When monoclinic MnLiO₂ [P2/c] (2 GPa) is calculated with PBE0, the magnetic moment is 0.0 μ_B/atom.
When orthorhombic Ga₅PSb₄ [Imm2] is calculated with MACE-MPA-0 (machine-learned potential), the K0 is 52 GPa.
We ran BLYP on monoclinic NiPdPt₂Si₄ [Pm] (shear strain of +1.2% between the [100] and [010] directions) and found that its average DOS within approximately ±0.2 eV of the Fermi level is 0.306 states/eV per atom, its ΔE vs. the undeformed cell is 0.350 meV/atom and its shear stress is 0.572 GPa.
When rhombohedral Al₂PAs [R3m] (+1% (0001) biaxial strain) is calculated with PBE0@PBE, the calculated minimum direct energy gap is 3.537 eV.
We ran MACE-MPA-0 (machine-learned potential) on cubic YHF [F-43m] and found that its lowest ω_opt(Γ) (< 0 if imaginary) is 173.7 cm^-1.
We ran DFT (LDA) on trigonal Ga₄SeS₃ [P3m1] (+0.75% (0001) biaxial strain) and found that its mh* (harmonic average over directions) is 0.285 m₀.
When In5P4As [R3m] (+2.25% shear strain between [0001] and [1-100]) is calculated with DFT (PBEsol) (remark: doubtful: the gap is so narrow that the bands may be inverted), the mh* (harmonic average over directions) is 0.070 m₀.
We ran DFT (PBE) on PbSiC2 [P3m1] and found that its volume is 14 A^3/atom.
When monoclinic Pb₃S₂Se [P2/m] is calculated with DFT (LDA), the ΔEf is -0.6 eV atom⁻¹.
We ran PET-MAD-S 1.6 (machine-learned potential) on δ-HfN (keeping the ScN lattice) and found that its GH is 139.3 GPa, its E_VRH is 357.1 GPa, its elastic stiffness coefficient c11 is 626.6 GPa, its elastic stiffness coefficient c12 is 95.25 GPa, its elastic stiffness coefficient c44 is 87.66 GPa and its ν_VRH is 0.281. Measurements on unstrained HfN (Fm-3m) find a C12 of 119 GPa (295 K, neutron scattering), a C44 of 150 GPa (295 K, neutron scattering) and a Poisson's ratio of 0.28 (sound velocity). Measurements on unstrained HfN (cubic, Fm-3m) find a shear modulus of 202 GPa. Measurements on unstrained HfN (rock salt, Fm-3m) find a Young's modulus of 411 GPa and a C11 of 679 GPa.
When a 2D sheet of MoWS₄ (strained +1% along both in-plane axes) is calculated with GFN1-xTB (tight binding), the ΔE vs. the undeformed cell is 2.280 meV/atom and the mean normal membrane stress (tension positive) is 1.181 N/m.
We ran DFT (PBEsol) on tetragonal NbFeBa₂O₆ [P4/mmm] (spin-paired calculation) and found that its energy difference E − E(FM start) is 912.4 meV per Fe atom.